DFT results

Formula, Space group, System, experiment, Functional, Remark, Result
trigonal barium disilicide, -, +0.75% equibiaxial strain in (0001), unstrained BaSi2 (P-3m1): volume = 25.20 Å³/atom (diffraction), rMS-RPBEl, -, average volume per atom 26.0 Å³ per atom
Mn2InSn, P4/mmm, -, -, PET-OMat-S (machine-learned potential), not the ground state, softest optical mode frequency at q = 0 (negative if unstable) 65.17 1/cm